First-principles data

| Crystal | Symmetry | Case | Theory | Remark | Result | experiment |
|---|---|---|---|---|---|---|
| TaS₂ | - | nanosheet, -1% in-plane biaxial strain | PBEsol | - | density of states within about 0.2 eV of the Fermi level 0.495 states/eV per atom | - |
| SbGaSeTe2 | R3m | - | PBE | - | calculated band gap 0.00 eV | - |
| ordered Ba₀.₅Sr₀.₅HfO₃ | Fm3̄m, #225 | - | HSE03 | - | calculated band gap 4.93 eV | - |
| delta-MoN | P6₃mc, #186 | +2.25% equibiaxial strain in (0001) | LDA | - | volume 10.0 Å³ per atom | unstrained MoN (P63mc): volume = 10.01 Å³/atom (diffraction) |
| Ir₃Gd | R3̄m, #166 | - | PBEsol | - | density of states within about 0.4 eV of the Fermi level 0.933 states/eV per atom; spin polarisation near the Fermi level 2.27 %; largest spin moment on one atom 6.795 μB | - |
| Ca3Ga2O5Cl2 | I4/mmm | +2% uniaxial strain along [110] | SevenNet-0+D3(BJ) (machine-learned potential) | - | energy relative to the unstrained cell 3.229 meV/atom; uniaxial stress, positive in tension 3.720 GPa | - |
| TaTe₂ | R3̄m, #166 | uniaxial [112̄0] strain of +1.5% | PBE+D3(BJ) | - | lowest optical phonon at the zone centre (negative if imaginary) 110.2 cm⁻¹ | - |
| SnO₂ | C222₁, #20 | - | HSEsol | - | calculated band gap 3.68 eV | SnO2 (rutile, P42/mnm): band gap = 3.7 eV (0 K) |
| CuZnSi | P6̄2m, #189 | - | SevenNet-0 (machine-learned potential) | - | elastic constant C44 3.45 GPa; Poisson's ratio (Hill average) 0.467 | - |
| ordered Si₀.₅Sn₀.₅ | Pm3̄m, #221 | - | GFN1-xTB (tight binding) | - | bulk modulus 159 GPa | - |
| YMnSi | P4/nmm | - | r²SCAN | doubtful: it includes the strain energy of another functional's geometry | formation energy -0.60 eV per atom | - |
| cubic K₃Sb | - | at p = 4 GPa | r²SCAN | without LO-TO splitting | highest zone-center phonon frequency 146 cm⁻¹ | - |